Computed values

When Mn3Ta4O12F2 [R-3m, No. 166] is calculated with PBE+U, the unit cell dimension a is 7.391 Å and the cell length c is 17.85 Å.

When ordered ZnS0.5Se0.5 [P3m1, No. 156] is calculated with vdW-DF-C09, the compression modulus is 75 GPa.

When Mo3ReS4Se4 [P3m1, No. 156] is calculated with PBE+D3(BJ), the ΔE_f is -0.7 eV/atom.

When paraelectric LiTaO3 is calculated with DFT-PBE (remark: without LO-TO splitting), the ω_max(Γ) is 884 cm⁻¹.

When ordered BaZr0.5Ti0.5O3 [P4/mmm, No. 123] (at 4 GPa) is calculated with DFT-r2SCAN (remark: doubtful), the directionally averaged hole effective mass (harmonic mean) is 1.168 m₀.

When CuAu-ordered GaAlN2 [P-4m2] (-2% biaxial strain in the (001) plane) is calculated with DFT-PBE, the calculated minimum vertical band gap is 2.737 eV.

We ran WC on a nanosheet of Mo2ReS5Se (-1% uniaxial strain along a shortest lattice vector) and found that its density of states within about 0.2 eV of the Fermi energy is 0.497 states/eV per atom.

We ran DFT-PBEsol on ordered Hg3SnSe3.5Te0.5 [Pm, No. 6] and found that its density of states within about 0.4 eV of the Fermi energy is 0.264 states/eV per atom.

When ScAlO3 [R3m, No. 160] (-2% uniaxial strain along [11-20]) is calculated with DFT-PBEsol, the average lateral strain is 0.647 %.

When ZrGe2SiO8 [C2, No. 5] (+1.5% biaxial strain in the (001) plane) is calculated with DFT-PBEsol, the strain energy is 0.007 meV atom⁻¹ and the average of the two in-plane principal stresses (tension taken as positive) is 0.362 GPa.

In the lab, AlAs (F-43m) shows a volume of 22.67 Å³/atom (diffraction). We ran PET-MAD-S 1.6 (machine-learned potential) on zinc-blende AlAs [F-43m, No. 216] and found that its cell volume per atom is 23 Å^3/atom.

When ordered Sn0.25Si0.75 [P-4m2, No. 115] (+2.25% uniaxial strain along [110]) is calculated with DFT-PBE, the lowest optical-branch frequency at the BZ center (negative for an imaginary mode) is 98.13 cm⁻¹.

In experiments on unstrained FeNi (alloy, Fm-3m), the saturation moment per atom is 1.64 μB (magnetic induction). When FeNi [Pm-3m, No. 221] (on the lattice of FePd) is calculated with revTPSS, the total magnetic moment per atom is 1.9 μB/atom.

We ran HSE06@PBE on ordered Cs0.5Na0.5H [R-3m, No. 166] and found that its calculated E_g is 3.1 eV.

When HfTa3 [Cmmm] (+1.5% uniaxial strain along [001]) is calculated with CHGNet 0.3.0 (machine-learned potential), the strain energy is 0.982 meV atom⁻¹ and the uniaxial stress (+ tensile, − compressive) is 1.137 GPa.

Measurements on HgTe (F-43m) find a band gap of 0.0 eV (300 K). When cinnabar-type HgTe is calculated with PBE+D3(BJ), the calculated minimum vertical band gap is 0.839 eV.

We ran DFT-PBEsol on Cr2VAs2I2 [C2/m, No. 12] (-1% biaxial strain in the (001) plane) and found that its unit cell dimension a is 13.33 Å, its unit-cell edge length b is 3.763 Å, its cell length c is 6.814 Å, its calculated density is 5.985 g/cm³, its mean distance to the closest neighbouring atom is 2.538 Å and its minimum first-shell distance around As is 2.433 Å.

When RbFePBr [Cc] is calculated with DFT-PBE (remark: doubtful), the θ_D from elastic constants is 157.4 K.

We ran DFT-PBE on cotunnite-type SrH2 (-3.6% biaxial strain in the (001) plane) and found that its directionally averaged hole effective mass (harmonic mean) is 2.584 m₀, its strain energy is 9.968 meV atom⁻¹ and its average of the two in-plane principal stresses (tension taken as positive) is -2.985 GPa.

We ran SCAN on AlB3N4 [P-4m2, No. 115] (+3% biaxial strain in the (110) plane) and found that its calculated minimum vertical band gap is 4.043 eV.

When YSc2GaN4 [I4/mmm, No. 139] is calculated with SevenNet-l3i5 (machine-learned potential), the lowest optical-branch frequency at the BZ center (negative for an imaginary mode) is -115.8 cm⁻¹.

We ran DFT-PBE on Sc2GaN3 [C2/m, No. 12] and found that its effective mass of electrons is 0.37 m₀.

We ran r2SCAN+rVV10 on AlB2N2P [Cm] and found that its cell volume per atom is 13 Å^3/atom.

We ran SevenNet-0 (machine-learned potential) on Ru5Ni [P-6m2, No. 187] (remark: without LO-TO splitting) and found that its ω_max(Γ) is 310 cm⁻¹.

When ordered PdNiGe0.5Si1.5 [Pm, No. 6] is calculated with SevenNet-0 (machine-learned potential) (remark: doubtful: it relaxed to a cell whose proportions differ from the given one's by over 8%), the ΔE_f is -0.5 eV/atom.

When NiRuCuAl [F-43m, No. 216] is calculated with DFT-PBE, the density of states within about 0.2 eV of the Fermi energy is 1.159 states/eV per atom, the mean Fermi speed is 1.939 10⁵ m/s, the spin polarization near E_F is -61.01 % and the largest atomic spin magnetic moment is 0.564 μ_B.

We ran DFT-PBEsol on NaZnP [P4/nmm] (+3% uniaxial strain along [001]) and found that its cell volume per atom is 19 Å^3/atom.

When Fe4Co4CN [P4/mmm, No. 123] is calculated with MACE-MPA-0 (machine-learned potential), the stiffness matrix element C44 is 94.09 GPa.

When AlCl3 [C2/m, No. 12] (+0.75% biaxial strain in the (001) plane) is calculated with MACE-MPA-0+D3(BJ) (machine-learned potential), the strain energy is 0.734 meV atom⁻¹ and the average of the two in-plane principal stresses (tension taken as positive) is 0.681 GPa.

When a nanosheet of MoS2 (+2.4% biaxial strain in its plane) is calculated with DFT-PBEsol, the CBM depth below vacuum is 4.6 eV.

When Nb6CN2 [P312, No. 149] is calculated with PET-MAD-S 1.6 (machine-learned potential), the ΔE_f is -0.9 eV/atom.

We ran DFT-PBEsol on Pb3SnC2 [P-3m1, No. 164] and found that its ΔE_f is 0.9 eV/atom.